Calculated properties

Crystal; Space group; System; Method; Remark; Highest zone-center phonon [cm⁻¹]; experimental value
Ba2Tl2O5; Ima2; under biaxial strain of +1.2% in the (001) plane; PBEsol; without LO-TO splitting; 546; -
orthorhombic CsPbBr3; -; +2.4% strain along [100], no Poisson relaxation; PBEsol; without LO-TO splitting; 144; -
CdZn6S7; R3m; shear strain of +1.8% between the [11-20] and [0001] directions; Stillinger-Weber (force field); without LO-TO splitting; 467; -
VPd; Pmma; [100] axis strained uniaxially by -0.75%; optPBE-vdW; without LO-TO splitting; 232; -
KHf2N3; P-3m1; -; PBEsol; without LO-TO splitting; 630; -
ScWN3; Ama2; -; PBEsol; without LO-TO splitting; 923; -
NbPt2Al; P4/mmm; -; HSE06; without LO-TO splitting; 340; -
LiI; P-3m1; +1% uniaxial strain along [1-100]; r²SCAN+D3(BJ); without LO-TO splitting; 295; LiI (Fm-3m): highest zone-centre phonon = 144 cm⁻¹ (film, far-infrared transmission)
Sn3SiGe4; Cm; -1.5% uniaxial strain along [001]; PBEsol; without LO-TO splitting; 333; -
InGa4N5; R3m; -; PBEsol; without LO-TO splitting; 717; -
InAlN2; R3m; -; SevenNet-0 (machine-learned potential); without LO-TO splitting; 724; -
In2GaP2As; I-4m2; -; r2SCAN; without LO-TO splitting; 335; -
CaAg2GaGe; I4mm; -; HSE06; without LO-TO splitting; 231; -
HgZn3S4; Cm; at 2 GPa; r2SCAN; without LO-TO splitting; 345; -
ScSnTe; P4/nmm; under biaxial strain of -1% in the (001) plane; HSE06; without LO-TO splitting; 199; -
Ba2CaMgC4O12; Pm; -; PBEsol; without LO-TO splitting; 1520; -